First-principles data

According to SOGGA, zirconium palladium nickel arsenide (Zr₃PdNi₃As₄) in Pm has an E_form of -0.9 eV/atom.
At the HSE06 level, chalcopyrite CuGaSe₂ (+3.6% [110]/[001] shear strain) shows a calculated minimum direct band gap of 1.331 eV, an E(ε) − E(0) of 3.780 meV atom⁻¹ and a shear stress component of 1.526 GPa. When unstrained CuGaSe2 (chalcopyrite, I-42d) is measured, the band gap is 1.67 eV.
According to PBEsol, copper indium selenide (CuInSe₂) in Ima2 (Ima2 configuration) has a polycrystalline transverse sound velocity of 1.918 km/s and a Debye temperature (elastic) of 222.3 K. In experiments on CuInSe2 (I-42d), the transverse speed of sound is 1.982 km/s (polycrystal, 295 K, ultrasonic pulse-echo) and the Debye temperature is 243.7 K (polycrystal, from elastic constants, pulse-echo overlap sound velocities).
At the GFN1-xTB (tight binding) level, In₃Ga₂BP₆ in P3m1 shows a C11 of 79.92 GPa, a C12 of 81.61 GPa, a C13 of 51.42 GPa, a C33 of 145.8 GPa and a C44 of 25.97 GPa.